Formula & Symmetry & Case & Functional & Remark & Result & expt. \\
\hline
orthorhombic ordered Mo0.5W0.5N2 & Pmm2, #25 & - & PBEsol & - & mean electronic relative permittivity 14.35; long-wavelength refractive index (mean over directions) 3.788 & - \\
monoclinic CdZn2MgSTe3 & Pm, #6 & - & PBEsol & doubtful & mean electronic relative permittivity 7.624; long-wavelength refractive index (mean over directions) 2.761 & - \\
SrCaZnTeO6 & Cm & - & PBEsol & - & mean electronic relative permittivity 4.415; long-wavelength refractive index (mean over directions) 2.101 & - \\
monoclinic YLaO3 & P2/m, #10 & - & r2SCAN & - & mean electronic relative permittivity 4.291; long-wavelength refractive index (mean over directions) 2.071 & - \\
hexagonal ordered KSe0.5S0.5 & P6_3mc, #186 & - & r²SCAN+D3(BJ) & - & mean electronic relative permittivity 3.462; long-wavelength refractive index (mean over directions) 1.861 & - \\
Rb2SeCl4IBr & I4mm & +2.4% biaxial strain in the (110) plane & r²SCAN+D3(BJ)-ATM & - & mean electronic relative permittivity 3.688; long-wavelength refractive index (mean over directions) 1.920 & - \\
orthorhombic Rb2P3N3 & Fmmm, #69 & - & r2SCAN & doubtful & mean electronic relative permittivity 5.179; long-wavelength refractive index (mean over directions) 2.276 & - \\
orthorhombic Ti2BiNaO6 & Imm2, #44 & - & r2SCAN & - & mean electronic relative permittivity 6.368; long-wavelength refractive index (mean over directions) 2.523 & Ti2BiNaO6 (alloy, R3c): refractive index = 2.321 (film, transmission fringes) \\
monoclinic CdMg2Be3Se6 & C2, #5 & - & PBEsol & - & mean electronic relative permittivity 5.973; long-wavelength refractive index (mean over directions) 2.444 & - \\
CaFe2O4-type Y2SrO4 & - & - & AK13 & - & mean electronic relative permittivity 3.734; long-wavelength refractive index (mean over directions) 1.932 & - \\
tetragonal Ag3NaBr3I & P4/mmm, #123 & - & PBEsol & - & mean electronic relative permittivity 5.850; long-wavelength refractive index (mean over directions) 2.419 & - \\
rhombohedral Ba2NF & R-3m, #166 & - & r2SCAN & doubtful & mean electronic relative permittivity 4.817; long-wavelength refractive index (mean over directions) 2.195 & - \\
zincblende ZnSe & - & +0.75% [110] uniaxial strain & PBEsol & doubtful & mean electronic relative permittivity 7.448; long-wavelength refractive index (mean over directions) 2.729 & unstrained ZnSe (F-43m): electronic permittivity = 5.9, refractive index = 2.4 (mean value) \\
MgCd3Te4 & Pmm2 & - & PBEsol & doubtful & mean electronic relative permittivity 7.830; long-wavelength refractive index (mean over directions) 2.798 & - \\
cubic ZrAg3NaSe4 & P-43m, #215 & +2% (111) biaxial strain, out-of-plane dimension fixed & r²SCAN+D3(BJ)-ATM & - & mean electronic relative permittivity 5.071; long-wavelength refractive index (mean over directions) 2.252 & - \\
orthorhombic ordered In0.25Ga0.75P & Pmm2, #25 & - & r²SCAN+D4 & - & mean electronic relative permittivity 9.450; long-wavelength refractive index (mean over directions) 3.074 & - \\
Na2HgSe2 & I4/mmm & +1.6% biaxial strain in the (001) plane & r2SCAN & - & mean electronic relative permittivity 4.069; long-wavelength refractive index (mean over directions) 2.017 & - \\
monoclinic Y2LuLaO6 & Pm, #6 & - & r²SCAN+D3(BJ) & - & mean electronic relative permittivity 4.242; long-wavelength refractive index (mean over directions) 2.060 & - \\
cubic PbRhTiLi & F-43m, #216 & - & BLYP & doubtful & mean electronic relative permittivity 26.02; long-wavelength refractive index (mean over directions) 5.101 & - \\
In2SiGeO6 & P31m & - & PBEsol & - & mean electronic relative permittivity 3.978; long-wavelength refractive index (mean over directions) 1.995; birefringence (extraordinary less ordinary index) 0.078 & - \\
monoclinic CaAs2N4 & Cc, #9 & - & PBEsol & - & mean electronic relative permittivity 5.177; long-wavelength refractive index (mean over directions) 2.275 & - \\
tetragonal PbTiO3 & P4mm & - & r2SCAN & - & mean electronic relative permittivity 5.941; long-wavelength refractive index (mean over directions) 2.438; birefringence (extraordinary less ordinary index) -0.065 & electronic permittivity = 7 (300 K), refractive index = 2.668 (ceramic, at 633 nm, 300 K, ellipsometry) \\
monoclinic K3CsFr2Br6 & C2/m, #12 & - & PBEsol & - & mean electronic relative permittivity 2.711; long-wavelength refractive index (mean over directions) 1.647 & - \\
tetragonal Pt2TiZrSi2 & P-4m2, #115 & - & PBEsol & doubtful & mean electronic relative permittivity 17.28; long-wavelength refractive index (mean over directions) 4.157 & - \\